Calculated properties

Task: estimate the PET-OMat-S (machine-learned potential) result for hexagonal close-packed Sr.
Answer: volume 54.8 Å³/atom
Experiment gives Sr (Fm-3m) a volume of 56.32 Å³/atom (diffraction).

Q: What does DFT (PBEsol) give for a neutral Si-on-Ge antisite (SiGe) in Co4GeSi3 in R3 (32-atom cell)?
A: The theoretical gap between filled and empty levels is 0.000 eV.

Task: estimate the DFT (PBEsol) result for CO2 in P6222.
Answer: energy of formation -0.72 eV/atom

Q: What does PET-OMat-S+D3(BJ) (machine-learned potential) give for Na2Se2S in Cmc2_1?
A: The shear modulus (Hill average) is 12.88 GPa, the Young's modulus (Hill average) is 33.40 GPa, the highest zone-centre vibration of the computed cell is 334.8 cm⁻¹, the energy of mixing from Na2S3 and Na2Se3 in the Cmc21 structure is 36.17 meV/atom, the Poisson's ratio (Hill average) is 0.296 and the longitudinal speed of sound in a polycrystal is 3.596 km/s.

Q: What does SevenNet-0+D3(BJ) (machine-learned potential) give for CsRbH2 in P4/mmm?
A: The volume is 29.3 Å³/atom.

Q: What does PET-MAD-S 1.6 (machine-learned potential) give for the CuAuZr2Hf2 (1 0 0) surface in C2/m (22.5 Å film)?
A: The surface energy is 2.48 J/m2.

Task: estimate the PBE+D3(BJ) result for a two-dimensional (2D) nanosheet of BiSb3Se2Te4 in Cm (1 layer).
Answer: theoretical smallest direct gap 0.991 eV

Q: What does DFT (PBEsol) give for the ZnO (1 0 0) surface in P4_2/mnm (5.5 Å film)?
A: The mean distance to the nearest neighbour is 1.866 Å, the distance between the film's outermost nuclei is 3.111 Å and the shortest distance between two atoms is 1.851 Å.

Q: What does MACE-MPA-0 (machine-learned potential) give for the NbYO4 (0 0 1) surface in P2/c (10.5 Å film)?
A: The surface energy is 0.84 J/m2.

Task: estimate the optB88-vdW result for the ZnMgO2 (0 1 0) surface in Cm (6.6 Å film) (remark: doubtful: it includes the strain energy of another functional's geometry).
Answer: surface energy 1.50 J/m2

Q: What does r2SCAN meta-GGA give for the FeCo (0 0 1) surface in Imma (11.9 Å film)?
A: The work function is 4.91 eV.

Q: What does PW91 give for rutile VO2 in P42/mnm?
A: The density of states within about 0.2 eV of the Fermi level is 0.459 states/eV per atom, the spin polarisation near the Fermi level is 97.61 % and the largest spin moment on one atom is 1.022 μB.

Q: What does DFT (PBE) give for the PtHfSi (0 1 0) surface in Pnma (3.9 Å film)?
A: The mean distance to the nearest neighbour is 2.571 Å, the distance between the film's outermost nuclei is 2.506 Å and the shortest distance between two atoms is 2.484 Å.

Task: estimate the MACE-MPA-0 (machine-learned potential) result for YRu2P2 in I4/mmm.
Answer: energy of formation -1.04 eV/atom

Task: estimate the PBE0 result for a neutral Mn-on-Li antisite (MnLi) (site 4 of 4) in Mn3Nb3Li4Te2O16 in Cm (28-atom cell) (remark: not the ground state).
Answer: theoretical gap between filled and empty levels 1.749 eV, net spin moment of the cell 20 μB and largest spin moment on one atom 4.156 μB

Q: What does PET-OMat-S (machine-learned potential) give for a two-dimensional (2D) nanosheet of SnZrS2Se2 in P2/m (1 layer) (remark: doubtful: it includes the strain energy of another functional's geometry)?
A: The energy of formation is -0.87 eV/atom.

Q: What does mBJ give for a neutral Si-on-Ge antisite in Ge3Si3N8 in P-6 (28-atom cell)?
A: The theoretical widest gap near the Fermi level is 4.506 eV and the theoretical gap between filled and empty levels is 4.506 eV.

Task: estimate the RPBE+D3 result for Sr4Ca4Sn3Ge in Pm (remark: doubtful: it includes the strain energy of another functional's geometry).
Answer: energy of mixing from SrCaSn and SrCaGe in the Pnma structure 4.760 meV/atom

Task: estimate the HSE06@PBE result for a two-dimensional (2D) nanosheet of Hg3AsSe4I in P6_3mc (1 layer) (remark: doubtful).
Answer: electron affinity 3.62 eV

Task: estimate the r2SCAN meta-GGA result for a neutral C monovacancy (VC) (next to 3 Hf and 1 Si) in HfSiC2 in R3m (28-atom cell, from the pure elements) (remark: doubtful: it includes the strain energy of another functional's geometry).
Answer: defect formation energy 1.78 eV

Task: estimate the DFT (PBE) result for FePtPd2Ni2 in C2.
Answer: net moment 0.89 μB/atom

Q: What does PW91 give for the AgSe (1 1 0) surface in F-43m (14.8 Å film)?
A: The work function is 5.83 eV.

Task: estimate the r2SCAN meta-GGA result for the Zr2CO (1 1 0) surface in P4/mmm (9.2 Å film) (remark: doubtful: it includes the strain energy of another functional's geometry).
Answer: surface energy 1.38 J/m2

Task: estimate the PET-MAD-S 1.6 (machine-learned potential) result for the (11-20) surface of Mg2ZnS3 in P-3m1 (5.4 Å film).
Answer: surface energy 1.08 J/m2